1. La2NiTiO6 [R-3, rhombohedral]: HSE (remark: not the ground state) max. atomic spin moment m_s 1.734 μB; vs measured: La2NiTiO6 (P21/c): ordered moment = 2.05 μB (for Ni, 1.5 K, neutron powder diffraction)
2. TiAg [Fd-3m, cubic]: RPA@PBEsol (remark: doubtful: it includes the strain energy of another functional's geometry) E_form 0.25 eV/atom; vs measured: TiAg (P4/nmm): formation enthalpy = -3.199 kJ/mol (powder, direct synthesis calorimetry)
3. MnNi5Al [P4/mmm, tetragonal]: HSE (remark: not the ground state; doubtful: it relaxed to a cell whose proportions differ from the given one's by over 8%) density of electronic states g(E) within roughly 0.4 eV on either side of the Fermi level 0.388 states/eV per atom, degree of spin polarisation around E_F -42.51 %, max. atomic spin moment m_s 4.274 μB
4. Fe2GaC [P63/mmc, hexagonal]: r²SCAN (remark: not the ground state) ρ 7.581 g/cm³, nearest-neighbor distance averaged over all atoms 2.097 angstrom, lattice parameter a 2.831 angstrom, cell length c 12.21 angstrom, Fe-site bond length averaged over the 3 nearest neighbours 1.928 angstrom
5. Au5In [P4/mmm]: r²SCAN density of electronic states g(E) within roughly 0.2 eV on either side of the Fermi level 0.332 states/eV per atom, energy per atom referenced to the R32 structure 22.58 meV atom⁻¹
6. V6CrRu [Cmmm, orthorhombic]: LDA density of electronic states g(E) within roughly 0.2 eV on either side of the Fermi level 1.092 states/eV per atom
7. AgInTe2 [Pna21, orthorhombic]: B1WC median ħω of optical transitions 4.409 eV
8. Ba3Fe2CuO8 [Pmmm, orthorhombic], lattice fixed to that of Sr3Fe2CuO8: r²SCAN density of electronic states g(E) within roughly 0.4 eV on either side of the Fermi level 0.168 states/eV per atom, degree of spin polarisation around E_F 3.69 %, max. atomic spin moment m_s 3.373 μB
9. Ga5As2Sb3 [R3m, rhombohedral]: CHGNet 0.3.0 (machine-learned potential) V/N 27.3 Å³ per atom
10. Fr2AsOF5 [I4mm, tetragonal], ε_[110] = -0.8%, uniaxial: r2SCAN+D4 (remark: doubtful) harmonic mean of the directional hole effective masses 2.629 m_0
11. TaRuCoGa [P-43m, cubic]: MACE-MPA-0 (machine-learned potential) isotropic shear modulus μ (Hill approximation) 94.76 GPa, Young's modulus (Voigt–Reuss–Hill average) 253.3 GPa, Γ-point frequency of the computational cell's topmost phonon branch 255.7 cm-1, total energy with respect to the F-43m-ordered phase -24.95 meV atom⁻¹, VRH Poisson's ratio 0.336, longitudinal wave speed c_L in a polycrystal 5.620 km/s
12. Tl2Te5 [C2/m, monoclinic]: r2SCAN+rVV10 density of electronic states g(E) within roughly 0.2 eV on either side of the Fermi level 0.056 states/eV per atom